Si: silicon with 1 O and 3 H added, in charge state −1, structure 68ca76; our DFT code (PBEsol); energy change from the start: -0.68 eV
CsLaCdS3 (No. 63); r2SCAN+rVV10; E_f: -1.7 eV atom⁻¹
RhIr2Te4Se2 (No. 12); GGA-PBEsol; V/N: 22 Å3/atom
Mg MOF-74 with Ni on 1 of six sites and H on its rings; our DFT code (PBE-D3); binding energy E_b of adsorbed PH3: 95.2 kJ mol⁻¹; D_calc: 0.942 g/cc; largest cavity diameter: 11.5 Å; diameter of the largest free sphere (D_f): 11 Å
Ga2CrO6 (No. 162); r2SCAN+rVV10; D_calc: 5.72 g/cc; E_coh per atom: 4.72 eV atom⁻¹
(061)-oriented LaIrSi2 surface (No. 63); r²SCAN; specific surface energy: 1.5 J m⁻²
Y3Si5 on Si, Lu first, doped to 3 × 10²⁰ cm⁻³; PBEsol interface lineup with HSE06 bulk band edges including spin-orbit coupling; electron injection barrier: 0.334 eV
Li2BaSiTe4 (No. 121); r²SCAN; E_f: -1.1 eV atom⁻¹
Ti(SO3)(SO4) (R3); r²SCAN; D_calc: 2.61 g/cc; E_coh per atom: 4.92 eV atom⁻¹
BaY2Te4 (No. 62); HSE06; calculated band gap: 1.4 eV
BaAl2O4 (P6322); r²SCAN; E_f: -3.3 eV atom⁻¹ [measured: BaAl2O4 (P63): formation enthalpy -2324 kJ/mol (298 K, Kubaschewski's thermochemical tables)]
ZnSnF6 (R-3); r²SCAN; total magnetic moment per atom: 0.0 μB per atom
Ti5Nb5Ge6 (No. 174); GGA-PBEsol; total magnetic moment per atom: 0.0 μB per atom
GaSb: GaSb with 2 Si added, and 1 Ga and 2 Sb removed, in charge state −2, structure d56650; r²SCAN; energy change from the start: -1.08 eV
ErFe2B2 (I4/mmm); r²SCAN; V/N: 11 Å3/atom [measured: volume 11.60 Å³/atom (diffraction)]
Tl2CdCl4 (Fd-3m); r2SCAN+rVV10; D_calc: 4.81 g/cc; decomposition energy (negative if stable): 106 meV per atom; E_coh per atom: 2.84 eV atom⁻¹
Te2O3F2 (P-1), Sb on Te's site; the study of a defect (r2SCAN+rVV10, against HSE06's band edges); defect formation energy (DFE) with E_F at the center of the band gap, under defect-favoring growth conditions: 0.45 eV
CsSb2Se4 (No. 2); r2SCAN+rVV10; D_calc: 5.29 g/cc; decomposition energy (negative if stable): -17 meV per atom; E_coh per atom: 3.07 eV atom⁻¹
a hole in rutile SnO2 at strains of +1.1% and −3%; HSE with exact exchange tuned to Koopmans' condition for each design; polaron self-trapping energy: 0.265 eV; migration barrier: 0.363 eV; optical trap depth E_opt: 1.70 eV; energy left behind after the hole's departure: 0.000 eV
YPtSb (F-43m); HSE06; calculated direct band gap: 0.79 eV [measured: band gap 0.16 eV (high-temperature resistivity)]
NC-Si-CH2-Si-NH2 dimer configuration (strain ε = −1.35%); r2SCAN ΔSCF with a full core hole; shift in 2p binding energy of the Si atom on the right: 0.58 eV
tin selenide (No. 36); r2SCAN+rVV10; D_calc: 6.04 g/cc; E_coh per atom: 3.55 eV atom⁻¹ [measured: SnSe (Pnma): cohesive energy 619 kJ/mol (heats of formation); SnSe (orthorhombic distorted rock salt, Pnma): density 6.18 g/cm³ (300 K)]
UAu2In (Fm-3m); r²SCAN; total magnetic moment per atom: 0.0 μB per atom
TlBiMoO6 (No. 8); r2SCAN+U; D_calc: 7.43 g/cc; decomposition energy (negative if stable): 55 meV per atom
EuPt2Si2 (No. 129); r²SCAN; total magnetic moment per atom: 0.0 μB per atom
wurtz-kesterite Li2ZnSnS4; r²SCAN; total magnetic moment per atom: 0.0 μB per atom
RbTl3O2F4 (No. 26); r2SCAN+rVV10; calculated band gap: 1.6 eV
Al8Ga28N36:Sr; VASP (PBE+U); level position in the gap, E_t − E_VBM: 1.124 eV; energy barrier for hole capture: 0.211 eV; log₁₀ of the hole capture rate constant: -8.04 cm³/s; photoluminescence (PL) transition energy: 2.08 eV
(011)-oriented orthorhombic germanium monosulfide surface (No. 62); r2SCAN+rVV10; ionization potential (semilocal DFT): 5.45 eV; depth of the conduction band minimum below the vacuum level in semilocal DFT: 4.22 eV [measured: GeS (Pnma): electron affinity 4.11 eV (photoemission ionisation energy minus band gap); GeS (orthorhombic layered, Pnma): ionisation energy 5.74 eV (XPS)]
InSb structure under an imposed strain of −0.7%; VASP (HSE06, coarse mesh); log10 of the direct electron Auger coefficient C_n: -26.11 cm⁶/s; base-10 logarithm of the direct hole Auger coefficient: -26.21 cm⁶/s; energy offset of the lowest satellite valley (X or L): 0.665 eV
Li2TiF6 (P-31m), (10-10) surface, against: InP; HSE06, with the vacuum from r2SCAN+rVV10; HSE06-calculated ionization energy (IE): 10.14 eV; depth of the HSE06 conduction band minimum below the vacuum level: 3.26 eV
4H-SiC co-doped with Al (10^19.6 cm⁻³) and Ge (10^19 cm⁻³) and grown at 2000 °C with an anion share of 1; our DFT code (r2SCAN); log10 hole carrier concentration (cm-3): 18.86; acceptor level above the valence band maximum: 0.160 eV; supersaturation (μ − μ_sat): -0.819 eV